Computed values

compound & space group & case & theory & remark & highest zone-center phonon frequency [cm-1] & experiment \\
\hline
lanthanum(II) bromide & R3m & ε_biax = +2.4% in the (0001) plane, all other strains zero & HSE06+D3(BJ) & without LO-TO splitting & 183 & - \\
hexagonal lanthanum(III) oxide & - & - & PBEsol+D3(BJ) & without LO-TO splitting & 448 & highest zone-centre phonon = 408 cm⁻¹ (single crystal, Raman spectroscopy) \\
Nb3Cu2 & I4/mmm & - & SevenNet-0 (machine-learned potential) & doubtful: it relaxed to a cell whose proportions differ from the given one's by over 8%; without LO-TO splitting & 187 & - \\
SnHgS₂ & R3̄m & - & HSE06 & doubtful: it relaxed to a cell whose proportions differ from the given one's by over 8%; without LO-TO splitting & 357 & - \\
MgFeNi₂C & P4/mmm & -1% uniaxial strain parallel to [100] & PBEsol & without LO-TO splitting & 636 & - \\
CrC & Cmcm & on the lattice of CrB & r2SCAN & without LO-TO splitting & 573 & - \\
InAl₃As₂Sb₂ & R3m & ε_biax = +3% in the (0001) plane, all other strains zero & HSE06 & without LO-TO splitting & 351 & - \\
Mn₂CoGa & F4̄3m & +3.6% (001) biaxial strain & SevenNet-l3i5 (machine-learned potential) & without LO-TO splitting & 213 & - \\